Within r2SCAN+D4, vacancy-ordered double perovskite rubidium hexabromotellurate (space group #225) is found to have a mean atomic volume of 35 A^3/atom.
In experiments on CsInTe2 (C2/c), the volume is 42.56 Å³/atom (293 K, diffraction). Within HSE06 hybrid DFT, CsInTe2 (space group #15) is found to have a mean atomic volume of 45 A^3/atom.
osmium digermanide (space group #12) was studied in r2SCAN+rVV10, where its mean atomic volume equals 16 A^3/atom.
As measured, CrCl3 (P3212) has a volume of 22.60 Å³/atom (diffraction). monoclinic chromium(III) chloride was studied in DFT (PBE), where its mean atomic volume equals 27 A^3/atom.
Within rev-vdW-DF2, CsCl-type AlSc is found to have a mean atomic volume of 19 A^3/atom.
Experimentally, O6Os2Rb (Fd-3m) has a volume of 14.34 Å³/atom (2 K, diffraction). O6Os2Rb (space group #227) was studied in r2SCAN+D4, where its mean atomic volume equals 14 A^3/atom.
Experimentally, Ir2Lu (Fd-3m) has a volume of 17.18 Å³/atom (diffraction). Within BEEF-vdW, cubic Laves phase Ir2Lu is found to have a mean atomic volume of 18 A^3/atom.
CeRu4Sb12 (space group Im-3) was studied in B3LYP, where its mean atomic volume equals 25 A^3/atom.
Within RPBE, InCl3 (space group C2/m) is found to have a mean atomic volume of 36 A^3/atom.
When AgAuTe4 (P2/c) is measured, the volume is 27.81 Å³/atom (diffraction). Within vdW-DF2, sylvanite AgAuTe4 is found to have a mean atomic volume of 34 A^3/atom.
Experimentally, LiClO4 (Pnma) has a volume of 12.05 Å³/atom (diffraction). lithium perchlorate (space group #62) was studied in LAK, where its mean atomic volume equals 12 A^3/atom.
In the lab, MgH2 (P42/mnm) shows a volume of 10.27 Å³/atom (diffraction). Within DFT (PBE), rutile-type magnesium hydride is found to have a mean atomic volume of 10 A^3/atom.
In experiments on CdCsDySe3 (Cmcm), the volume is 31.00 Å³/atom (153 K, diffraction). Within PBE+D3, CdCsDySe3 (space group #63) is found to have a mean atomic volume of 31 A^3/atom.
Experiment gives BaGa4Se7 (Pc) a volume of 26.01 Å³/atom (93 K, diffraction). Within B3LYP, BGSe (space group #7) is found to have a mean atomic volume of 29 A^3/atom.
When ReSi (P213) is measured, the volume is 13.61 Å³/atom (diffraction). ReSi (space group P213) was studied in revPBE, where its mean atomic volume equals 14 A^3/atom.
Experimentally, PdPb2 (I4/mcm) has a volume of 22.95 Å³/atom (diffraction). Within B3LYP, PdPb2 (space group I4/mcm) is found to have a mean atomic volume of 25 A^3/atom.
Experiment gives CsPbBr3 (Pnma) a volume of 39.66 Å³/atom (293 K, diffraction). Within HSE06 hybrid DFT, orthorhombic cesium lead bromide is found to have a mean atomic volume of 41 A^3/atom.
Experimentally, Au3Tm (Pmmn) has a volume of 18.83 Å³/atom (diffraction). Within BEEF-vdW, Au3Tm (space group #59) is found to have a mean atomic volume of 20 A^3/atom.
When CuAlO2 (R-3m) is measured, the volume is 10.04 Å³/atom (diffraction). Within r2SCAN+D4, delafossite copper aluminum oxide (space group #166) is found to have a mean atomic volume of 10 A^3/atom.
Within r2SCAN+D4, γ'-molybdenum monocarbide is found to have a mean atomic volume of 10 A^3/atom.
Experimentally, Ba3NiO9Sb2 (P63mc) has a volume of 14.15 Å³/atom (diffraction). 6H-B phase of Ba3NiO9Sb2 was studied in DFT-LDA, where its mean atomic volume equals 13 A^3/atom.
Measurements on Eu3S9Sb4 (Pnma) find a volume of 24.77 Å³/atom (diffraction). Eu3S9Sb4 (space group #62) was studied in r2SCAN+D3, where its mean atomic volume equals 24 A^3/atom.
Experimentally, FO5PbSeV (Pbca) has a volume of 14.46 Å³/atom (293 K, diffraction). Within DFT (PBE), FO5PbSeV (space group #61) is found to have a mean atomic volume of 15 A^3/atom.
When Al (Fm-3m) is measured, the volume is 16.60 Å³/atom (diffraction). face-centered cubic aluminum was studied in optB86b-vdW, where its mean atomic volume equals 16 A^3/atom.